First-principles data

r2SCAN, against HSE06's band edges predicts that interstitial Na in magnesium zirconate (space group R3c) has a donor transition level below the conduction band minimum of 0.99 eV and an energy separation between the deepest defect level and the nearest band edge of 0.99 eV.
LDA against the same mixture relaxed again gives Cr3Ta3N (space group Fd-3m) (compare: mixture) a LDA decomposition energy (compound minus competing-phase mixture) of -55 meV per atom.
DFT (r2SCAN) predicts that Rh7Y3Ge4 (space group C2/m) has a theoretical density of 9.00 g cm⁻³, an energy relative to competing phases of -12 meV per atom, a crystal binding energy relative to isolated atoms of 5.63 eV/atom and an electronic DOS g(E_F) of 0.40 per eV per atom.
DFT (r2SCAN) predicts that CuNi3La3 (space group Cmcm) has a bulk modulus of 73 GPa.
DFT (r2SCAN) predicts that Ir2La (space group Fd-3m) has an rms group velocity of electrons at the Fermi energy of 3.98 10⁵ m/s, an ω_p,a of 2.51 eV, a plasma frequency ω_p along b of 2.51 eV and a plasma frequency ω_p along c of 2.51 eV.
DFT (r2SCAN) gives CaCu2Sn2 (space group C2/m) a shear modulus μ of 31 GPa and a Young's modulus of 82 GPa.
DFT (r2SCAN) predicts that Ga3In28BO48 (space group P-1) has a net magnetization of 0.00 μB/atom.
DFT (r2SCAN) predicts that AlFe5Mn2 (space group I4/mmm) has a V/N of 12.4 Å^3/atom.
r2SCAN, from the Fermi surface predicts that Ti2Nb5Mo4 (space group C2/m) has a ⟨ω_p⟩ of 5.34 eV.
r2SCAN+rVV10 gives YbLiSb (space group Pnma) a net magnetization of 0.00 μB/atom.
DFT (r2SCAN) predicts that Al4Ag4Sc3(110) surface (space group Immm) has an electron work function of 3.57 eV.
RPBE gives the (11-22) surface of KZnBi (space group P-6m2) (remark: relaxed again to a c axis 7% longer than its try's) a ΔE_CO* (RPBE) of -0.12 eV, a ΔE_COOH* (RPBE) of -0.19 eV and a ΔE_CO* − ΔE_COOH* calculated with RPBE of 0.07 eV.
DFT (r2SCAN) predicts that the (001) surface of Pr2ZnBi4 (space group P-4m2) (remark: on the Pr side of (001), next to Bi and Pr) has an energy barrier for H2 dissociation from the molecularly adsorbed state (r²SCAN) of 1.37 eV, a r²SCAN barrier height E_b for dissociative chemisorption of gaseous H2 of 1.276 eV and a r2SCAN saddle-point energy for H2 dissociation of 1.28 eV.
r2SCAN+U gives cesium tetrafluoromanganate(II) (space group I4/mmm) a calculated E_g^dir of 4.33 eV.
DFT (r2SCAN) gives interstitial Cl in CaNbB4 (space group P6/mmm) an E_b of one added Cl atom of -5.56 eV, a change in cell volume induced by one extra chlorine atom of 22.0 Å3 and a ΔM_tot of the cell on adding one Cl atom of 0.00 Bohr magnetons.
DFT (r2SCAN) gives AlCuTeS(101) surface (space group I212121) a surface formation energy of 0.32 J m⁻².
DFT (r2SCAN) predicts that Hf4N5(001) surface (space group C2/m) has an electron work function of 3.35 eV.
DFT (r2SCAN) gives BeZn16Mg7S24(11-1) surface (space group Pm) a surface formation energy of 0.51 J m⁻².
DFT (r2SCAN) gives indium fluoride (space group C2/m) a calculated E_gap of 5.00 eV. Experimentally, InF3 (R-3c) has a band gap of 8.2 eV.
DFT (r2SCAN) gives PtIr5 (space group P4/mmm) a theoretical density of 22.23 g cm⁻³, an energy relative to competing phases of 30 meV per atom, a crystal binding energy relative to isolated atoms of 6.85 eV/atom and an electronic DOS g(E_F) of 1.02 per eV per atom.
DFT (r2SCAN) gives RuCa2Si2 (space group Immm) a net magnetization of 0.00 μB/atom.
DFT (r2SCAN) predicts that a neutral Ir vacancy in Sc5Ir3 (space group P63/mcm) has a ΔM_tot per vacancy of 0.13 Bohr magnetons.
hybrid DFT (HSE06) gives rock-salt strontium selenide a calculated E_g^dir of 3.74 eV, a calculated band gap with SOC of 2.95 eV, a theoretical density of 4.48 g cm⁻³ and an energy relative to competing phases of -485 meV per atom. Measurements on it find a smallest direct gap of 4.47 eV (NaCl type, single crystal, 2 K, direct gap at X point), a band gap of 3.81 eV (single crystal, optical spectra) and a density of 4.54 g/cm³.
DFT (r2SCAN) gives interstitial H in V3B2 (space group P4/mbm) an E_b of one added H atom of 0.08 eV, a change in cell volume induced by one extra hydrogen atom of 2.3 Å3 and a ΔM_tot of the cell on adding one H atom of 0.00 Bohr magnetons.
DFT (r2SCAN) predicts that CuCo8Zr3 (space group R3m) has a net magnetization of 0.80 μB/atom.
hybrid DFT (HSE06) predicts that Sc4GeTe4 (space group R-3m) has a calculated E_gap of 0.00 eV.
DFT (r2SCAN) gives lead metagermanate(0001) surface (space group R-3) a surface formation energy of 0.36 J m⁻².
DFT (r2SCAN) gives SnGaO3 (space group P-31m) a theoretical density of 5.34 g cm⁻³, an energy relative to competing phases of 147 meV per atom and a crystal binding energy relative to isolated atoms of 4.66 eV/atom.
DFT (r2SCAN) predicts that ZnAg2SiO4 (space group Pc) has a calculated E_g^dir of 1.14 eV.
DFT (r2SCAN) predicts that ReNb7 (space group I4/mmm) has a shear modulus μ of 41 GPa and a Young's modulus of 114 GPa.
hybrid DFT (HSE06) gives zinc-blende GaSb (space group F-43m) an E_form of -0.25 eV/atom. Experimentally, it has a formation enthalpy of -41.9 kJ/mol.
r2SCAN+rVV10 gives Pb3CuY5(0001) surface (space group P63/mcm) a surface formation energy of 1.19 J m⁻².